Calculated properties

Formula  Symmetry  Theory  Remark  Result  observed
ZrCoNi4  F-43m  DFT-r2SCAN  -  largest atomic moment 1.85 μB; magnetisation 0.41 T; size of the spin polarisation at Fermi level 55 %; lead of parallel spins over the best other order 49 meV per magnetic atom  -
Mn2Co3Be20Al5  I-4m2  DFT-r2SCAN  the magnetic order is undecided  largest atomic moment 2.58 μB; magnetisation 0.17 T; size of the spin polarisation at Fermi level 100 %; lead of parallel spins over the best other order 3 meV per magnetic atom  -
VCr2O5  P21/c  r²SCAN+U  -  largest atomic moment 2.39 μB; magnetisation 0.00 T; lead of parallel spins over the best other order -38 meV per magnetic atom  -
Ga2Fe4O9  P-3c1  DFT-r2SCAN  -  largest atomic moment 3.76 μB; magnetisation 0.00 T; lead of parallel spins over the best other order -291 meV per magnetic atom  -
Mo3PN4  P-42c  r²SCAN+rVV10  -  largest atomic moment 0.80 μB; magnetisation 0.03 T; size of the spin polarisation at Fermi level 30 %; lead of parallel spins over the best other order -271 meV per magnetic atom  -
CuCoO2  I213  r²SCAN+U  -  largest atomic moment 2.76 μB; magnetisation 0.00 T; lead of parallel spins over the best other order -110 meV per magnetic atom  -
BiCuNi2O6  R3  r²SCAN+U+rVV10  -  largest atomic moment 1.70 μB; lead of parallel spins over the best other order -84 meV per magnetic atom  -
Pd5Ni2Mg  P4/mmm  DFT-r2SCAN  -  largest atomic moment 1.02 μB; magnetisation 0.30 T; size of the spin polarisation at Fermi level 60 %; lead of parallel spins over the best other order 13 meV per magnetic atom  -
Mo2Ga2FeLiO8  Cm  r²SCAN+U  -  largest atomic moment 3.74 μB; magnetisation 0.00 T; lead of parallel spins over the best other order -239.6 meV per magnetic atom  -
Rh4Ga2FeCu5O13  P-6m2  r²SCAN+U  the magnetic order is undecided  largest atomic moment 3.58 μB; magnetisation 0.00 T  -
Pd3FeSi2  P21/m  DFT-r2SCAN  the magnetic order is undecided  largest atomic moment 2.17 μB; magnetisation 0.00 T; size of the spin polarisation at Fermi level 0.00 %; lead of parallel spins over the best other order -1 meV per magnetic atom  -
Ag2LiF6  P321  DFT-r2SCAN  -  largest atomic moment 0.45 μB; magnetisation 0.00 T; lead of parallel spins over the best other order -16 meV per magnetic atom  -
Pt2IrFe2  I4/mmm  DFT-r2SCAN  -  largest atomic moment 3.29 μB; magnetisation 0.00 T; size of the spin polarisation at Fermi level 0.00 %; lead of parallel spins over the best other order -109 meV per magnetic atom  -
AuCuFe2P2  Cm  r²SCAN+rVV10  the magnetic order is undecided  largest atomic moment 2.68 μB; magnetisation 0.05 T; size of the spin polarisation at Fermi level 0.00 %  -
Li6MgNiCr6O14  R-3  r²SCAN+U  the magnetic order is undecided  largest atomic moment 2.40 μB; magnetisation 0.09 T; lead of parallel spins over the best other order -34 meV per magnetic atom  -
Ca2Y3Bi3  P63/mcm  r²SCAN+rVV10  the magnetic order is undecided  largest atomic moment 0.18 μB; magnetisation 0.08 T; size of the spin polarisation at Fermi level 26 %; lead of parallel spins over the best other order 1.1 meV per magnetic atom  -
Cr3MgS4  C2/c  DFT-r2SCAN  -  largest atomic moment 3.36 μB; magnetisation 0.00 T; lead of parallel spins over the best other order -66 meV per magnetic atom  -
Cr3SbO6  R-3  r²SCAN+U+rVV10  -  largest atomic moment 2.41 μB; magnetisation 0.00 T; lead of parallel spins over the best other order -62.5 meV per magnetic atom  -
AlMn4Ge  Amm2  DFT-r2SCAN  -  largest atomic moment 3.69 μB; magnetisation 0.85 T; size of the spin polarisation at Fermi level 0.00 %; lead of parallel spins over the best other order -123 meV per magnetic atom  -
Ni9Fe11Si12  Amm2  DFT-PBEsol  -  largest atomic moment 1.72 μB; magnetisation 0.00 T; size of the spin polarisation at Fermi level 0.00 %; lead of parallel spins over the best other order -26 meV per magnetic atom  -
HfFeCu2  P-1  DFT-r2SCAN  -  largest atomic moment 2.24 μB; magnetisation 0.00 T; size of the spin polarisation at Fermi level 0.00 %; lead of parallel spins over the best other order -16 meV per magnetic atom  -
CoHf2SrP4  P21/m  r²SCAN+rVV10  the magnetic order is undecided  largest atomic moment 0.45 μB; magnetisation 0.03 T; size of the spin polarisation at Fermi level 3 %; lead of parallel spins over the best other order 0.0 meV per magnetic atom  -
Pd5CoTi2  I4/mmm  DFT-r2SCAN  -  largest atomic moment 1.64 μB; magnetisation 0.06 T; size of the spin polarisation at Fermi level 84 %; lead of parallel spins over the best other order 31 meV per magnetic atom  -
SnAuMnNbSi  Pmc21  DFT-r2SCAN  -  largest atomic moment 3.03 μB; magnetisation 0.30 T; size of the spin polarisation at Fermi level 9 %; lead of parallel spins over the best other order 8 meV per magnetic atom  -
Cr7AlO12  R3  r²SCAN+U  -  largest atomic moment 2.44 μB; magnetisation 0.18 T; lead of parallel spins over the best other order -47 meV per magnetic atom  -
Ru12Er2Sr3O36  P-3m1  DFT-r2SCAN  4f moments left out  largest atomic moment 1.34 μB; magnetisation 0.00 T; lead of parallel spins over the best other order -193 meV per magnetic atom  -
ScMgN  P3m1  DFT-r2SCAN  -  largest atomic moment 0.05 μB; magnetisation 0.03 T; size of the spin polarisation at Fermi level 1 %  -
Ru2CoS6  P-3  r²SCAN+rVV10  the magnetic order is undecided  largest atomic moment 1.07 μB; magnetisation 0.09 T; size of the spin polarisation at Fermi level 95 %; lead of parallel spins over the best other order 0.0 meV per magnetic atom  -
Cu2Ga2O5  P-1  DFT-r2SCAN  -  largest atomic moment 0.60 μB; magnetisation 0.00 T; lead of parallel spins over the best other order -60 meV per magnetic atom  -
Fe18MgLi17Se20S16  I-4  r²SCAN+rVV10  -  largest atomic moment 3.47 μB; magnetisation 0.01 T; size of the spin polarisation at Fermi level 43 %; lead of parallel spins over the best other order -433 meV per magnetic atom  -
orthorhombic gallium ferrite  -  r²SCAN+U  -  largest atomic moment 3.88 μB; magnetisation 0.00 T; lead of parallel spins over the best other order -163 meV per magnetic atom  ordered moment = 4.5 μB (Pc2_1n, for Fe, Fe2 site), saturation moment per atom = 0.09 μB (orthorhombic Pc2_1n, ceramic, 5 K, vibrating sample magnetometry)
Fe2AcGe2  I4/mmm  DFT-r2SCAN  -  largest atomic moment 2.74 μB; magnetisation 0.00 T; size of the spin polarisation at Fermi level 0.00 %; lead of parallel spins over the best other order -41 meV per magnetic atom  -